DFT results

| Crystal | Symmetry | Case | Functional | Result | lab value |
|---|---|---|---|---|---|
| PbSnTe2 | R3m | - | r2SCAN | net magnetization 0.00 μB/atom | - |
| tetragonal BaPbBr₄ | P4/mmm, no. 123 | - | r2SCAN+rVV10 | density 5.26 g/cm3; cohesive energy 3.64 eV per atom | - |
| orthorhombic Na₂FeN₂ | Ibam, no. 72 | double counting: following, kelvin: 600 | PBEsol+DMFT at 600 K | proportion of states on the magnetic ions at the poorer edge of the DMFT band gap, defined as 0 if the gap is absent or set by a broad band 0.0 %; DMFT average long-lived local moment per Fe atom 1.2 μB | - |
| CaNbSe2 | P-1 | - | r2SCAN+rVV10 | net magnetization 0.00 μB/atom | - |
| CrThTe3 | Pnma | - | r2SCAN | net magnetization 0.80 μB/atom | - |
| tetragonal KCaO₆(O₂) | I4̄c2, no. 120 | compare: mixture | LDA | calculated LDA band gap 0.30 eV | - |
| cubic Rh₂FeAl | Fm3̄m, no. 225 | - | r2SCAN | density 8.99 g/cm3; cohesive energy 5.51 eV per atom; electronic density of states at the Fermi level N(E_F) 0.949 per eV per atom | - |
| orthorhombic Sr₂Co₂O₅ | Pnma, no. 62 | - | r2SCAN+U | maximum atomic magnetic moment μ_max 2.83 μB; μ_0M_s 0.00 T; E(lowest non-FM order) − E(FM) -170 meV per magnetic atom | SrCoO2.5 (Ima2): ordered moment = 3.12 μB (for Co, give or take 0.13, the larger of two, on the octahedral site, at 10 K, by neutron diffraction, on a powder) |
| monoclinic KCrCl₃ | P2₁/c, no. 14 | - | r2SCAN+U+rVV10 | calculated band-gap energy 1.89 eV | - |
| monoclinic MnAlCl₅ | C2/c, no. 15 | - | r2SCAN+U | E_f -1.69 eV per atom | - |
| cubic KReO₃ | Pm3̄m, no. 221 | - | PBE | density 7.52 g/cm3; cohesive energy 5.32 eV per atom; electronic density of states at the Fermi level N(E_F) 0.33 per eV per atom | - |
| monoclinic Tl₂BiInS₄ | C2/c, no. 15 | - | r2SCAN+rVV10 | density 7.07 g/cm3; energy relative to competing phases 7 meV per atom; cohesive energy 3.38 eV per atom | - |
| LiOH | P4/nmm | - | HSE06 | calculated minimum direct energy gap 5.94 eV | - |
| monoclinic Lu₂Cr₂O₇ | C2/m, no. 12 | - | r2SCAN+U | calculated minimum direct energy gap 2.03 eV | - |
| cubic Ba₃Zr₂Os₂O₁₂ | Pn3̄m, no. 224 | - | r2SCAN | E(lowest non-FM order) − E(FM) -120 meV per magnetic atom | - |
| orthorhombic CsFeS₂ | Immm, no. 71 | - | r2SCAN | net magnetization 0.00 μB/atom | - |
| wolframite-type manganese molybdate | - | - | PBEsol+DMFT at 600 K | relative spectral weight of the magnetic ions at the poorer edge of that gap 1 % | - |
| rhombohedral Cs₂OsO₄Br₂ | R3m, no. 160 | - | r2SCAN+rVV10 | density 3.98 g/cm3; energy relative to competing phases 49 meV per atom; cohesive energy 4.16 eV per atom | - |
| orthorhombic sodium bismuth titanate | Cmc2₁, no. 36 | - | r2SCAN+rVV10 | cell volume per atom 12.1 Å^3/atom | - |
| tetragonal Ca₂CoOsSi₂ | P4̄m2, no. 115 | - | r2SCAN | density 5.57 g/cm3; energy relative to competing phases -16 meV per atom; cohesive energy 4.91 eV per atom; electronic density of states at the Fermi level N(E_F) 0.51 per eV per atom | - |
| orthorhombic CsYHgSe₃ | Cmcm, no. 63 | - | HSE06 | calculated minimum direct energy gap 2.34 eV | band gap = 2.54 eV (single crystal, (001) face, single-crystal optical absorption) |
| tetragonal Ba₂MgZnGe₂ | P4̄m2, no. 115 | - | r2SCAN | E_f -0.58 eV per atom | - |
| Fe3Al2 | R-3m | - | r2SCAN | E_f -0.14 eV per atom | - |
| tetragonal KCuZnS₂ | I4̄m2, no. 119 | - | HSE06 | calculated band-gap energy 2.49 eV | - |
| Be4Cr3O13 | P-4 | - | HSE06 | calculated band-gap energy 4.17 eV | - |
| tetragonal SrAg₂O₄ | I4₁/a, no. 88 | - | HSE06 | calculated minimum direct energy gap 2.58 eV | - |
| rhombohedral sodium hexafluoroscandate | R3, no. 146 | - | r2SCAN | cell volume per atom 13.4 Å^3/atom | Na3ScF6 (P21/c): volume = 13.20 Å³/atom (diffraction) |
| monoclinic zinc metaphosphate | C2, no. 5 | - | r2SCAN | electronic contribution to the dielectric constant from r2SCAN 2.54 | - |
| VOClF | Cc | - | r2SCAN+U | maximum atomic magnetic moment μ_max 0.75 μB; μ_0M_s 0.00 T; E(lowest non-FM order) − E(FM) -5 meV per magnetic atom | - |
| trigonal MnReBr₆ | P3̄1m, no. 162 | - | r2SCAN+U | net magnetization 0.00 μB/atom | - |
| orthorhombic MgFeInS₄ | Imma, no. 74 | - | r2SCAN | density 3.75 g/cm3; energy relative to competing phases 58 meV per atom; cohesive energy 3.84 eV per atom | - |
| cubic LuMnRu₂ | Fm3̄m, no. 225 | - | r2SCAN | net magnetization 0.00 μB/atom | - |